First-principles data

1. Y2HfS5 (space group No. 12): HSE06 hybrid DFT atomic volume 26.0 Å³ per atom [experimental value: Y2HfS5 (Pnma): volume = 19.96 Å³/atom (diffraction)]
2. Cs3KAu2Br2 (space group No. 123): r2SCAN+rVV10 E_form -1.17 eV/atom
3. SrRh6As4 (space group No. 187): DFT-LDA E_form -0.67 eV/atom
4. rhenium triboride (space group No. 187): DFT (PBEsol) bulk elastic modulus 337 GPa
5. Pr2MgO4 (space group I4/mmm): r2SCAN meta-GGA atomic volume 14.3 Å³ per atom
6. CuSc4Nb5O20 (space group No. 13): r2SCAN meta-GGA magnetic moment 0.00 Bohr magnetons per atom
7. ScAl3N4 (space group Amm2): r2SCAN meta-GGA E_form -1.57 eV/atom
8. Ca4YO5 (space group No. 139): r2SCAN meta-GGA magnetic moment 0.00 Bohr magnetons per atom
9. half-Heusler HfRhAs (211): r2SCAN meta-GGA (remark: may be polar) surface energy γ 2.07 J m-2
10. ordered In0.5Al0.5Sb (space group No. 115), pair: Al In: PET-MAD, in a cluster expansion on structures that the potential relaxed and DFT didn't (remark: not scaled to DFT) antisite fraction at 1000 K (MLIP cluster expansion scaled to DFT) 50 %, ordering energy from an MLIP-based cluster expansion, scaled to DFT -4 meV/atom
11. Ni7CuGe2Si2 (space group P-62m): r2SCAN meta-GGA atomic volume 11.6 Å³ per atom
12. Y5Zr2N6F2 (space group R-3m): r2SCAN meta-GGA shear modulus G 92 GPa, modulus of elasticity in tension 218 GPa
13. Re3B (space group No. 12), NM calculation: r2SCAN meta-GGA atomic volume 12.3 Å³ per atom [experimental value: Re3B (Cmcm): volume = 12.21 Å³/atom (diffraction)]
14. RbKNb2O6 (space group No. 99): the study of doping limits (r2SCAN, against HSE06's band edges) p-type Fermi level limit above E_v 1.07 eV, n-type doping limit below the conduction band minimum -1.22 eV
15. CsMgSb (space group No. 129): r2SCANh calculated VBM–CBM gap 1.57 eV
16. AgCd15Ge15BiAs32 (space group P-4): HSEsol volumetric mass density 5.73 g cm⁻³, decomposition energy ΔE_d (compound minus competing phases) 22 meV/atom
17. Fe4Co (space group No. 139): r2SCAN meta-GGA calculated VBM–CBM gap 0.00 eV
18. Sr8Hf2TiGe5O24 (space group No. 141): r2SCAN meta-GGA volumetric mass density 6.52 g cm⁻³, decomposition energy ΔE_d (compound minus competing phases) 43 meV/atom, cohesive energy 5.86 eV/atom
19. Ta8Nb8InSe6S (space group No. 8): r2SCAN+rVV10 bulk elastic modulus 106 GPa
20. Bi6RuO12 (space group No. 2): r2SCAN meta-GGA atomic volume 15.0 Å³ per atom
21. CoPt2B2 (space group No. 166): r2SCAN meta-GGA volumetric mass density 13.73 g cm⁻³, decomposition energy ΔE_d (compound minus competing phases) 202 meV/atom, total DOS at the Fermi energy 0.57 per eV per atom
22. Sr2TaO4 (space group No. 139): r2SCAN meta-GGA shear modulus G 67 GPa, modulus of elasticity in tension 174 GPa
23. Sc3CSe2 (space group P-3m1): r2SCAN meta-GGA volumetric mass density 4.78 g cm⁻³, decomposition energy ΔE_d (compound minus competing phases) 38 meV/atom, cohesive energy 5.64 eV/atom, total DOS at the Fermi energy 0.33 per eV per atom
24. Cu2Se3 (space group C2): r2SCAN+rVV10 volumetric mass density 6.27 g cm⁻³, decomposition energy ΔE_d (compound minus competing phases) 97 meV/atom, cohesive energy 3.33 eV/atom
25. Mo6Co5Si2 (space group No. 12): r2SCAN meta-GGA shear modulus G 148 GPa, modulus of elasticity in tension 372 GPa
26. KYPt4 (space group No. 166): r2SCAN meta-GGA volumetric mass density 13.05 g cm⁻³, decomposition energy ΔE_d (compound minus competing phases) -1 meV/atom, cohesive energy 5.39 eV/atom, total DOS at the Fermi energy 0.59 per eV per atom
27. Na2ScSbTe4 (space group No. 10): r2SCAN+rVV10 volumetric mass density 5.03 g cm⁻³, decomposition energy ΔE_d (compound minus competing phases) 2 meV/atom, cohesive energy 3.38 eV/atom
28. Ba4Cu2MgScO5Te2F (001) (space group No. 129): r2SCAN+rVV10 ionization potential (semilocal DFT) 1.35 eV, electron affinity E_ea calculated with a semilocal XC functional -0.07 eV
29. Ba2(O2)3 (space group C2/m): r2SCAN meta-GGA atomic volume 16.3 Å³ per atom
30. GdH9C6O9 (space group No. 4): r2SCAN meta-GGA E_form -1.10 eV/atom
31. Sc2Tc3Ge (space group No. 194): r2SCAN meta-GGA calculated VBM–CBM gap 0.00 eV
32. Cs3Rb2AgP2 (space group P63/mmc): r2SCAN+rVV10 E_form -0.37 eV/atom